We ran rVV10 on PbH2S2 (P-3m1, No. 164) and found that its c33 is 20.91 GPa, its c44 is 10.03 GPa and its ν_VRH is 0.344.

We ran mBEEF on MoSnS2Se2 (C2/m, No. 12) (remark: doubtful: it includes the strain energy of another functional's geometry) and found that its formation enthalpy is -0.28 eV/atom.

We ran r2SCAN+rVV10 on Hf4CAs (I41md, No. 109) and found that its calculated Eg is 0.00 eV.

When TiSe2 (titanium(IV) selenide) (P63mc, No. 186) (+0.8% biaxial strain in the (0001) plane) is calculated with r2SCAN+D3(BJ), the cell volume per atom is 22.4 Å^3/atom. As measured, unstrained TiSe2 (P-3m1) has a volume of 21.80 Å³/atom (diffraction).

When Ni3Pt (I4/mmm, No. 139) is calculated with optB88-vdW (remark: doubtful: it includes the strain energy of another functional's geometry), the formation enthalpy is -0.06 eV/atom.

We ran DFT (PBEsol) on Co12Mo2WTa (P-6m2, No. 187) and found that its cell volume per atom is 11.2 Å^3/atom.

When Ni4Pt3Fe (Immm, No. 71) is calculated with MS-B86bl (remark: doubtful: it includes the strain energy of another functional's geometry), the formation enthalpy is -0.18 eV/atom.

We ran MACE-MPA-0 (machine-learned potential) on Pt5Sn2 (P4/mmm) and found that its formation enthalpy is -0.35 eV/atom.

We ran r2SCAN meta-GGA on AlGa2P3 (Cm, No. 8) (at 2 GPa) and found that its cell volume per atom is 19.9 Å^3/atom.

When Ni7FeB4 (Cmm2, No. 35) is calculated with r2SCAN meta-GGA, the calculated Eg is 0.00 eV.

When D1a Ni4Mo is calculated with r2SCAN meta-GGA, the cell length a is 5.675 Å, the c is 3.522 Å, the volumetric mass density is 9.681 g cm⁻³, the ⟨dNN⟩ is 2.508 Å, the d_min(Mo–first shell) is 2.519 Å and the longest Mo bond length in the first coordination shell is 2.539 Å. Measurements on it find a = 5.731, c = 3.571 Å (ordered tetragonal).

When wurtzite CdSe (P63mc) (+2.25% shear strain between [0001] and [11-20]) is calculated with DFT (PBEsol), the hole effective mass mh* harmonically averaged over directions is 0.164 m_e, the strain energy Es is 0.572 meV atom⁻¹ and the σ_shear is 0.290 GPa. When unstrained CdSe (P63mc) is measured, the hole mass is 0.6 m_e.

We ran HSE06 hybrid DFT on SnCuAg2 (P4/mmm, No. 123) and found that its cell volume per atom is 17.8 Å^3/atom.

We ran DFT (PBEsol) on V4Ru3Co (P4/mmm) and found that its formation enthalpy is -0.19 eV/atom.

When ReTa2 (I4/mmm, No. 139) is calculated with SevenNet-0 (machine-learned potential) (remark: without LO-TO splitting), the maximum zone-center phonon frequency (no LO-TO splitting) is 123 1/cm.

We ran LAK on CsCl-type RuTa (at 4.5 GPa) and found that its cell volume per atom is 16.1 Å^3/atom. Experimentally, RuTa (Pm-3m) at ambient pressure has a volume of 16.19 Å³/atom (diffraction).